Simulation summary

Compound & Symmetry & Theory & Remark & Atomic volume [Å³/atom] & measured \\
\hline
Y2GaSi & Pm & PBEsol & doubtful: it relaxed to a cell whose proportions differ from the given one's by over 8% & 22.1 & - \\
aluminium phosphate (AlPO$_{4}$) & P2/c, no. 13 & HSE06 & - & 7.9 & AlPO4 (P3121): volume 12.86 Å³/atom (diffraction) \\